Computed values

F$_4$Ge in I$\bar{4}$3m, cubic, 1 GPa; HSE06+D3; V/N 15.0 Å³ per atom [lab value: F4Ge (I-43m) at ambient pressure: volume 16.50 Å³/atom (diffraction)]
B$_2$CoIrSr in I$\bar{4}$m2, tetragonal; HSE12s; V/N 15.2 Å³ per atom
Ag$_2$Al$_2$CuPt in C2, monoclinic, in the Ir$_2$PtCuAl$_2$ lattice; HSE06; D(E) averaged from about 0.2 eV below to about 0.2 eV above E$_F$ 0.192 states/eV per atom
HgS$_2$TeZn$_2$ in P3m1, trigonal; PET-OMat-S (machine-learned potential); elastic stiffness coefficient c$_{44}$ 18.80 GPa; ν$_{VRH}$ 0.316; v$_L$ (polycrystal) 3.727 km s⁻¹; transverse sound velocity v$_t$ of the polycrystalline aggregate 1.935 km s⁻¹; Debye characteristic temperature from elastic data 219.0 K
PNO in P32; HSE06 (remark: doubtful: it includes the strain energy of another functional's geometry); ΔH$_f$ -1.27 eV per atom [lab value: PNO (alloy, I-42d): formation enthalpy -371.7 kJ/mol (298 K, high-temperature solution calorimetry in sodium molybdate melt)]
antifluorite Li$_2$S in Fm$\bar{3}$m, cubic; LDA; V/N 14.4 Å³ per atom [lab value: volume 15.62 Å³/atom (diffraction)]
infinite-layer SrCuO2 in P4/mmm; r2SCAN+D3(BJ); ΔH$_f$ -1.96 eV per atom
LiSe$_2$Ta in P$\bar{6}$m2, hexagonal; HSE06; computed direct band gap 1.938 eV; directionally averaged hole effective mass (harmonic mean) 0.744 m₀